First-principles data

According to r²SCAN+rVV10, monoclinic Rh$_4$GaGeAs$_2$ (Pm) has a B$_0$ of 181 GPa.

At the r²SCAN+rVV10 level, LiZnSnSbO6 (Pnn2) shows a B$_0$ of 152 GPa.

According to r2SCAN, trigonal Ni$_3$GeSi$_5$ (P3m1) has a B$_0$ of 154 GPa.

At the r2SCAN level, monoclinic Bi$_8$Al$_2$CrSi$_9$O$_{36}$ (Pm) shows a B$_0$ of 55 GPa.

According to r2SCAN, barium tungsten oxide-II has a B$_0$ of 66 GPa. Measurements on BaWO4 (scheelite, I41/a) find a bulk modulus of 52 GPa (300 K, powder x-ray diffraction under pressure).

At the r2SCAN level, cubic Zr$_2$Ti$_6$N$_7$ (Fm-3m) shows a B$_0$ of 241 GPa.

At the r2SCAN level, monoclinic elemental silicon (P2/m) shows a B$_0$ of 72 GPa. Experimentally, Si (diamond, Fd-3m) has a bulk modulus of 98 GPa.

At the LDA level, KCa2Y2ZrSb2Te2Cl (P4/nmm) shows a B$_0$ of 51 GPa.

At the r2SCAN level, hexagonal KHf$_2$N$_3$ (P6$_3$/mmc) shows a B$_0$ of 144 GPa.

At the r²SCAN+rVV10 level, rhombohedral ScInSe$_2$ (R-3m) shows a B$_0$ of 31 GPa.

According to r2SCAN, trigonal Mg$_3$In$_{28}$CrN$_{32}$ (P3m1) has a B$_0$ of 135 GPa.

According to r²SCAN+U, rhombohedral Sr$_3$Ca$_9$N$_8$ (R-3) has a B$_0$ of 66 GPa.

At the r2SCAN level, cubic ZrZn$_3$ (Pm-3m) shows a B$_0$ of 106 GPa.

According to r2SCAN, La2PdPb6 (Fm-3m) has a B$_0$ of 52 GPa.

At the r2SCAN level, Y4Ni11In20 (C2/m) shows a B$_0$ of 97 GPa.

According to r2SCAN, monoclinic Ni$_4$TlPb$_4$Bi$_8$ (P2$_1$) has a B$_0$ of 18 GPa.

According to r2SCAN, tetragonal CsSrRu$_2$Rh$_2$As$_4$ (P-4m2) has a B$_0$ of 65 GPa.

At the r2SCAN level, CaAuC4 (Pmma) shows a B$_0$ of 97 GPa.

According to r2SCAN, tetragonal Nb$_5$Pd$_5$Te$_2$ (P-4m2) has a B$_0$ of 52 GPa.

At the r²SCAN+rVV10 level, MgRb₂SiTe₂Se₂ (P-42₁m) shows a B$_0$ of 23 GPa.

At the PBEsol level, LaRe4Ge2 (Pnnm) shows a B$_0$ of 220 GPa.

According to r2SCAN, tetragonal Ta$_4$NbRe$_5$ (I4/mmm) has a B$_0$ of 293 GPa.

According to r2SCAN, Hf2BN (R-3m) has a B$_0$ of 232 GPa.

According to r2SCAN, rhombohedral In$_8$W$_7$Se$_{15}$S$_7$ (R3) has a B$_0$ of 25 GPa.